Simulation summary

BiSi₃₁ (I-43m, #217); DFT-HSE06; calculated electronic band gap: 0.00 eV
ScAu (Pm-3m); DFT-r2SCAN; calculated electronic band gap: 0.00 eV; vs observed: band gap = 0 eV (CsCl type, a metal, no gap)
NbSi₃₁ (I-43m, #217); DFT-HSE06; calculated electronic band gap: 0.00 eV
CuMg26O27 (I4/mmm); DFT-HSE06; calculated electronic band gap: 3.28 eV
Mg₂₆MnO₂₇ (Fm-3m, #225); DFT-HSE06; calculated electronic band gap: 4.48 eV
Ba2AgO2Br (R-3m); DFT-HSE06; calculated electronic band gap: 3.97 eV
HfSi31 (I-43m); DFT-HSE06; calculated electronic band gap: 1.09 eV
IS₁₅Zn₁₆ (I-43m, #217), treated as non-magnetic; DFT-r2SCAN; calculated electronic band gap: 0.00 eV
rock-salt magnesium monoxide; DFT-HSE06; calculated electronic band gap: 6.61 eV; vs observed: band gap = 7.67 eV (rocksalt, direct)
ordered Cd₀.₂₅Zn₀.₇₅Se (P-43m, #215); GW (G0W0 from r2SCAN); calculated electronic band gap: 2.37 eV; vs observed: Cd0.25Zn0.75Se (alloy, F-43m): band gap = 2.46 eV (film, 15 K, photoluminescence)